Calculated properties

crystal; space group; case; functional; remark; result; experimental value
HfSe2; P-3m1; interstitial Se; the study of a defect (r²SCAN+rVV10, against HSE06's band edges); -; "defect formation energy at mid-gap under the most favorable growth conditions 1.61 eV; interstitial E_f at E_F = E_g/2 (elemental chemical potential) 1.56 eV"; -
LiSiBO4; I-4; (100) surface; r²SCAN+rVV10; -; ionization energy 7.71 eV; -
L10 FePd; -; -; r²SCAN; -; minimum anti-site pair energy 0.44 eV; -
Ti2Ni2Ga; P4_2/mnm, tetragonal; (310) slab, no spin; r²SCAN; -; E_surf 2.10 J/m2; -
Ca3Ni2O7; Cmc2_1, orthorhombic; -; r²SCAN; -; formation energy per atom -2.08 eV atom⁻¹; -
CuMg2InSe4; I-42m, tetragonal; -; HSE; -; calculated smallest valence-to-conduction band separation at the same k-point 1.90 eV; -
Ag2CrF8; P-1, triclinic; -; HSE; -; calculated smallest valence-to-conduction band separation at the same k-point 1.94 eV; -
NaC5H2O5N3·2H2O; P2_1/m, monoclinic; -; HSE; -; magnetic moment 0.00 μB per atom; -
Li2Mg2Ag5; P-1; (011) surface; r²SCAN; -; E_surf 0.84 J/m2; -
PtSbP; Pbca, orthorhombic; no spin; r²SCAN+rVV10; -; calculated smallest valence-to-conduction band separation at the same k-point 0.68 eV; -
Sr3Nb4O12; Im-3, cubic; (110) slab; r²SCAN+rVV10; -; E_surf 1.62 J/m2; -
Rb2Se5; P2_12_12_1, orthorhombic; -; HSE; -; calculated VBM–CBM gap 1.65 eV; -
LiAsSe2; Cc; -; HSE; -; calculated smallest valence-to-conduction band separation at the same k-point 1.24 eV; band gap = 1.11 eV (powder)
NbF4; I4/mmm, tetragonal; -; r²SCAN; -; "shear modulus μ 35 GPa; modulus of elasticity 85 GPa"; -
BaNi3As2; C2/m, monoclinic; -; r²SCAN; -; V/N 18.0 A^3/atom; -
Ti4SiN3; P63/mmc; -; r²SCAN; -; r2SCAN square-wire resistivity ρ (w = 8 nm, T = 300 K) 47.7 μΩ-cm; -
ScZr4N4; C2/m; (31-2) surface; r²SCAN; -; E_surf 1.56 J/m2; -
Mg4Ag5In; P4/mmm, tetragonal; (105) slab; r²SCAN; on (105), nearest to Mg; "r2SCAN H2(g) dissociative chemisorption barrier 0.83 eV; transition-state energy E_TS for dissociative adsorption of H2 (r²SCAN) 0.83 eV"; -
HfPtAl; P-62m, hexagonal; -; r²SCAN; -; bulk modulus B_0 175 GPa; -
AlGeSe3; R-3, rhombohedral; -; r²SCAN+D4; -; formation energy per atom -0.63 eV atom⁻¹; -
Gd2VO4(AsO4); I-4m2, tetragonal; -; r²SCAN; -; V/N 13.7 A^3/atom; -
Ti4SnSb; I4mm; (001) surface; r²SCAN; on the second side of (001), next to Ti; dissociative chemisorption energy of H2O with fragments on neighbouring sites at the r²SCAN level -1.02 eV; -
Ti3SnO8; P2/m, monoclinic; -; HSE; -; V/N 10.7 A^3/atom; -
Sr7Al16GeSi16O64; P1, triclinic; -; GGA-PBEsol; -; V/N 13.6 A^3/atom; -
Ag8In7WTe8Se8; C2, monoclinic; -; r²SCAN+rVV10; -; bulk modulus B_0 47 GPa; -
Mn3FeS6; P1; -; HSE; -; calculated VBM–CBM gap 0.59 eV; -
La2Ir2Si; C2/c, monoclinic; Va_Ir^{×} center, Ir-rich; r²SCAN; -; defect formation energy 2.13 eV; -
RhO2; P42/mnm; -; r²SCAN; -; "particle elongation (Gibbs–Wulff construction) 1.1; equilibrium morphology flatness 1; Wulff area ratio A_{hkl}/A_total for the dominant form 45 %; ⟨γ⟩_Wulff 1.639 J/m2; formation energy of a 5-nanometer particle -0.816 eV atom⁻¹; Wadell sphericity of the Wulff polyhedron 0.91"; -
RbPt2S3; R-3m, rhombohedral; -; evGW0; -; calculated VBM–CBM gap 2.40 eV; -
Y3N2; R-3m, rhombohedral; -; r²SCAN; -; formation energy per atom -1.54 eV atom⁻¹; -
ordered Ga0.875Al0.125Sb; F-43m, cubic; (100) slab; r²SCAN+rVV10; -; E_surf 0.87 J/m2; -
ordered In0.5Al0.5O; R-3m, rhombohedral; no spin; r²SCAN; -; formation energy per atom -1.60 eV atom⁻¹; -